According to LAK, HfMnIrRh in F4̄3m has a density of states within about 0.2 eV of the Fermi level of 0.212 states/eV per atom, a mean Fermi velocity of 5.033 10⁵ m/s, a spin polarisation near the Fermi level of 85.96 % and a largest spin moment on one atom of 4.062 μB. At the r2SCAN level, Ce₂N₂Cl₅ in Cmmm (external pressure of 4 GPa) (remark: doubtful) shows a density of states within about 0.2 eV of the Fermi level of 0.824 states/eV per atom. At the vdW-DF2 level, Sr₃CaO in Pm3̄m shows a Poisson's ratio (Hill average) of 0.312. According to SevenNet-0 (machine-learned potential), HfSTe in F4̄3m has a longitudinal speed of sound in a polycrystal of 2.636 km/s, a transverse speed of sound in a polycrystal of 1.367 km/s and an elastic Debye temperature of 149.1 K. At the PET-OMAD-S (machine-learned potential) level, triclinic CuWO4 in P-1 (+3% uniaxial strain along [001], other dimensions held) shows an energy relative to the unstrained cell of 4.094 meV/atom and a uniaxial stress, positive in tension of 3.731 GPa. According to PBEsol, ThSi2-type barium digermanide has a density of states within about 0.2 eV of the Fermi level of 0.354 states/eV per atom. According to MACE-MPA-0 (machine-learned potential), TiNb3W3Al in R3 (-0.75% uniaxial strain along [11-20]) has an energy relative to the unstrained cell of 0.458 meV/atom and a uniaxial stress, positive in tension of -1.159 GPa. At the HSE06+BSE level, SrSiO3 in Pm-3m (-1% biaxial strain in the (001) plane) shows a refractive index at 589 nm with excitons of 1.976. Experiment gives unstrained SrSiO3 (monoclinic) a refractive index of 1.599 (at 589 nm, smaller of two listed indices). At the PBEsol level, Ru₂Ni₆Si₃Ge in Pm ((100)-plane biaxial strain: +1%, cell clamped out of plane) shows a density of states within about 0.4 eV of the Fermi level of 0.629 states/eV per atom, an energy relative to the unstrained cell of 3.643 meV/atom and a mean in-plane stress, positive in tension of 4.950 GPa. At the r2SCAN level, Cs₅HF₄ in C2/m (remark: doubtful) shows a mean electron effective mass of 0.65 m_e. According to SCAN+rVV10, FeIr₃ in Cmcm has a net magnetic moment of 0.00 μB/atom. At the r2SCAN+D3(BJ) level, C6Cl2N2S4 in P21/c shows a shortest distance from Cl to its first shell of neighbours of 1.715 Å and a longest distance from Cl to its first shell of neighbours of 1.715 Å. At the HSE06 level, Ca₃GeO in Imma (under uniaxial strain of +0.75% in the [010] direction) shows a calculated band gap of 0.58 eV. In experiments on Ca3GeO (Imma), the optical gap is 0.8 eV (from a Tauc plot for a direct gap, at room temperature, by diffuse reflectance, on a pressed powder). According to PBEsol, RbMgP in P4/nmm has a hole mass (harmonic mean over directions) of 0.704 m_e, a shear modulus (Hill average) of 19.61 GPa, a Young's modulus (Hill average) of 47.72 GPa, an elastic constant C11 of 73.03 GPa and an elastic constant C12 of 9.07 GPa. At the PBEsol level, Ag₃CuS₂ in I4₁/a (remark: doubtful) shows a hole mass (harmonic mean over directions) of 0.578 m_e. At the PET-MAD-S 1.6 (machine-learned potential) level, Cu₂AlF₅ in Immm shows a volume of 10.8 Å³/atom. At the PBEsol level, ScPb₂TaO₆ in P2₁/c shows a bulk modulus of 169 GPa. According to DD-r2SCANH, gamma-yttrium disilicate in P2₁/c has a calculated band gap of 8.28 eV. At the rev-vdW-DF2 level, B₂ClBr₅ in Pm (remark: doubtful) shows a hole mass (harmonic mean over directions) of 2.246 m_e. At the OFR2 level, Ti₂ZrRuN₄ in P6̄m2 (external pressure of 9 GPa) shows a volume of 10.1 Å³/atom. According to PBEsol, MoCoPt₆ in P4/mmm (remark: not the ground state) has a density of 18.93 g/cm³, a mean distance to the nearest neighbour of 2.731 Å, a lattice constant a of 3.887 Å, a lattice constant c of 7.695 Å and a mean distance from the Mo site to its 12 nearest neighbours of 2.744 Å. At the LAK level, CoIrPt₄ in Cmmm shows a net magnetic moment of 0.79 μB/atom. According to TPSS, BaGaO₃ in Pm3̄m has a volume of 12.9 Å³/atom. At the PET-MAD-S 1.6 (machine-learned potential) level, CaYAg₂Ga₄ in Amm2 shows a bulk modulus of 72 GPa.